Calculated properties

r2SCAN+U predicts that FeO(OH) (Pmn2<sub>1</sub>) has a calculated E<sub>gap</sub> of 1.9 eV.
HSE06 hybrid DFT predicts that alpha-BiI (C2/m) has a calculated E<sub>gap</sub> of 1.2 eV. Measurements on BiI (C2/m) find a band gap of 0.17 eV (roughly, a direct gap, at 80 K, by angle-resolved photoemission, on a single crystal).
HSE06 hybrid DFT gives Cs2AgTeBr6 (I4/mmm) a calculated E<sub>gap</sub> of 0.0 eV.
DD-r2SCANH with spin-orbit coupling gives LuTiSbO6 (P312) a calculated E<sub>gap</sub> of 5.4 eV.
HSE06 hybrid DFT gives Al<sub>3</sub>PS<sub>3</sub> (Pc) a calculated E<sub>gap</sub> of 2.9 eV.
HSE06 hybrid DFT predicts that Na<sub>2</sub>Pd<sub>2</sub>PtS<sub>4</sub> (Immm) has a calculated E<sub>gap</sub> of 1.6 eV.
HSE06 hybrid DFT predicts that Rb<sub>3</sub>SbSe<sub>4</sub> (I-43m) has a calculated E<sub>gap</sub> of 2.6 eV.
r2SCAN meta-GGA predicts that W<sub>4</sub>GeSi (I422) has a calculated E<sub>gap</sub> of 0.0 eV.